First-principles data

dry ice (CO2), at a pressure of 8 GPa; HSE06+D3; a-axis lattice constant: 5.050 Å; volumetric mass density: 2.269 g/cc; average nearest-neighbor distance: 1.157 Å; shortest C nearest-neighbour distance: 1.157 Å; longest C bond length in the first coordination shell: 1.157 Å; change in cell volume: -29.10 % [lab value: CO2 (C2 type, Pa-3) at ambient pressure: a = 5.63 Å; CO2 (cubic, Pa-3) at ambient pressure: density = 1.56 g/cm³ (194 K)]
CaF6S (space group No. 12); r²SCAN (remark: doubtful: two programs disagree under PBEsol); a-axis lattice constant: 9.329 Å; c: 5.458 Å
AgCu2I4 (space group P-42m), -1% biaxial strain in the (110) plane; r²SCAN; a-axis lattice constant: 5.980 Å; c: 6.295 Å; volumetric mass density: 5.478 g/cc; average nearest-neighbor distance: 2.615 Å; shortest I nearest-neighbour distance: 2.586 Å; longest I bond length in the first coordination shell: 2.783 Å
Hf6Zn7 (space group R-3m); r²SCAN; a-axis lattice constant: 5.199 Å; c: 28.67 Å; volumetric mass density: 11.35 g/cc; average nearest-neighbor distance: 2.708 Å
Ag5F4I (space group I4/m), +0.75% biaxial strain in the (001) plane; HSE; a-axis lattice constant: 8.158 Å; c: 5.454 Å; volumetric mass density: 6.791 g/cc; average nearest-neighbor distance: 2.371 Å; shortest I nearest-neighbour distance: 2.727 Å; longest I bond length in the first coordination shell: 2.836 Å
orthorhombic Bi2S3, at a pressure of 4 GPa; r²SCAN+D3(BJ); a-axis lattice constant: 10.90 Å; unit-cell parameter b: 3.920 Å; c: 10.77 Å; volumetric mass density: 7.423 g/cc; average nearest-neighbor distance: 2.667 Å; shortest S nearest-neighbour distance: 2.630 Å [lab value: Bi2S3 (Pnma): a = 11.316, b = 3.971, c = 11.178 Å (diffraction, on the paper's own axes); Bi2S3 (bismuthinite, Pnma) at ambient pressure: density = 6.88 g/cm³ (single crystal, X-ray density, X-ray diffraction)]
AlGaRh2Ti2 (space group No. 187); r²SCAN; a-axis lattice constant: 4.392 Å; c: 5.233 Å; volumetric mass density: 7.566 g/cc; average nearest-neighbor distance: 2.554 Å
C6H5FN2 (space group No. 2); r²SCAN+D3(BJ); a-axis lattice constant: 5.957 Å; unit-cell parameter b: 6.962 Å; c: 7.781 Å; volumetric mass density: 1.471 g/cc; average nearest-neighbor distance: 1.124 Å; shortest N nearest-neighbour distance: 1.154 Å
Fe3MnNiPt (space group No. 25), at a pressure of 5 GPa; GGA-PBEsol (remark: doubtful); a-axis lattice constant: 2.540 Å; unit-cell parameter b: 3.554 Å; c: 7.570 Å; volumetric mass density: 11.57 g/cc; average nearest-neighbor distance: 2.429 Å; shortest Pt nearest-neighbour distance: 2.540 Å
YTiPt6 (space group P4/mmm); r²SCAN; a-axis lattice constant: 4.013 Å; c: 7.999 Å; volumetric mass density: 16.85 g/cc; average nearest-neighbor distance: 2.766 Å; shortest Y nearest-neighbour distance: 2.838 Å; longest Y bond length in the first coordination shell: 2.927 Å
Pd3Pt3Y2 (space group No. 47), ε_biax = +2% in the (001) plane; r²SCAN; a-axis lattice constant: 4.143 Å; unit-cell parameter b: 4.177 Å; c: 8.083 Å; volumetric mass density: 12.85 g/cc; average nearest-neighbor distance: 2.892 Å; shortest Pd nearest-neighbour distance: 2.889 Å
C9H3Cl2NO2S (space group No. 15); r²SCAN+D3(BJ); a-axis lattice constant: 18.21 Å; unit-cell parameter b: 5.813 Å; c: 18.77 Å; volumetric mass density: 1.857 g/cc; average nearest-neighbor distance: 1.322 Å; lattice parameter β (conventional cell): 110.5 deg [lab value: a = 18.03 Å (single crystal, 120 K, single-crystal X-ray diffraction, on the paper's own axes)]